Computed values

r2SCAN gives beta-tin nitride a calculated band gap of 0.3 eV. In the lab, Sn3N4 (Fd-3m) shows a band gap of 1.6 eV (powder, soft X-ray absorption and emission spectroscopy).
PBE gives CdMgO₆Zn₄ [R3, #146] a calculated band gap of 0.9 eV.
LDA gives AlAsGaIn₂P₃ [Amm2, #38] a calculated band gap of 0.7 eV.
PBE gives the (100) surface of BaO₆PbSn₂ [I-42m, #121] (t_film = 5.8 Å) a calculated band gap of 2.0 eV.
HSE06@PBE gives InS (indium monosulfide) [C2/m, #12] a calculated band gap of 1.4 eV. In the lab, InS (orthorhombic, Pnnm) shows a band gap of 1.9 eV.
LDA gives a nanosheet of HfS₄Sn [C2/m, #12] (2-layer stack) a calculated band gap of 0.2 eV.
HSE06 gives SSeZr [P3m1, #156] a calculated band gap of 1.1 eV. Experimentally, SSeZr (alloy, P-3m1) has a band gap of 1.32 eV (optical absorption).
LDA predicts that CrN₃Ti₂ [Immm, #71] has a calculated band gap of 0.0 eV.
PBE predicts that W2VMoSi8 [P-1] has a calculated band gap of 0.0 eV.
PBE gives VN (vanadium nitride) [P6₃mc, #186] a calculated band gap of 0.0 eV. Experiment gives VN (NaCl type, Fm-3m) a band gap of 0 eV (a metal, no gap).
LDA (VWN) gives SSb₄Se₃Te₂ [Pm, #6] a calculated band gap of 0.1 eV.
PBE+D3(BJ) predicts that the (10-10) surface of wurtzite cadmium sulfide [P6₃mc, #186] (t_film = 14.6 Å) has a calculated band gap of 1.4 eV. In experiments on bulk CdS (wurtzite, P63mc), the band gap is 2.42 eV (at Γ).
revPBE predicts that the (11-20) surface of Al₂CaPbSi [P3m1, #156] (t_film = 8.7 Å) has a calculated band gap of 0.2 eV.
r2SCAN gives MoNW [Imma, #74] a calculated band gap of 0.0 eV.
HSE06 predicts that a nanosheet of CdO₂Sn has a calculated band gap of 2.4 eV.
PBEsol gives GeP (germanium phosphide) [C2/m, #12] a calculated band gap of 0.3 eV. Experiment gives it a band gap of 0.9 eV.
PW91 predicts that the (11-20) surface of BrHg₂P [R3m, #160] (t_film = 4.3 Å) has a calculated band gap of 2.0 eV.
HSE06 gives β-Zn2V2O7 [C2/m] a calculated band gap of 3.3 eV.
HSE06 gives a nanosheet of Al₄N₃P a calculated band gap of 2.6 eV.
PBEsol gives the (100) surface of GeSiW [P4/nmm, #129] (t_film = 6.5 Å) a calculated band gap of 0.0 eV.
r2SCAN predicts that Ge₂Sb₄SeTe₇ [Cm, #8] has a calculated band gap of 0.3 eV.
PBE predicts that L10 MnPt has a calculated band gap of 0.0 eV. In experiments on it, the band gap is 0 eV (metallic, no gap).
LDA gives cubic spinel zinc indate a calculated band gap of 1.3 eV.
r2SCAN predicts that the (001) surface of rock-salt AgBr [Fm-3m] (8.8 Å film) has a calculated band gap of 1.5 eV. As measured, bulk AgBr (rock-salt, Fm-3m) has a band gap of 2.7 eV.
r²SCAN+rVV10 gives the (110) surface of InSb (indium antimonide) (t_film = 14.1 Å) a calculated band gap of 0.7 eV. As measured, bulk InSb (zincblende, F-43m) has a band gap of 0.17 eV (300 K).
PBE+D3(BJ) gives SSeTa [P6₃mc, #186] a calculated band gap of 0.0 eV. Experiment gives SSeTa (1T, P-3m1) a band gap of 0 eV (a metal, no gap).
r2SCAN gives c-boron phosphide a calculated band gap of 1.4 eV. In the lab, BP (F-43m) shows a band gap of 2.02 eV.
PBEsol gives the (110) surface of NbN (niobium nitride) [I4₁md, #109] (t_film = 6.2 Å) (remark: doubtful: the gap is so narrow that the bands may be crossed or inverted) a calculated band gap of 0.1 eV. Experiment gives bulk NbN (Fm-3m) a band gap of 0 eV (a metal, no gap).
r2SCAN predicts that the (110) surface of AgSrZn₂ [P4/mmm, #123] (t_film = 4.9 Å) has a calculated band gap of 0.0 eV.
LDA predicts that Ga₃Ti [Pm-3m, #221] has a calculated band gap of 0.0 eV. Measurements on Ga3Ti (tetragonal, I4/mmm) find a band gap of 0 eV (a metal, no gap).
PBE0+D4 gives the (100) surface of In2BAlN4 [I-4] (11.4 Å film) a calculated band gap of 1.5 eV.
PBE predicts that Cd4TeSe3 [P-43m] has a calculated band gap of 0.4 eV.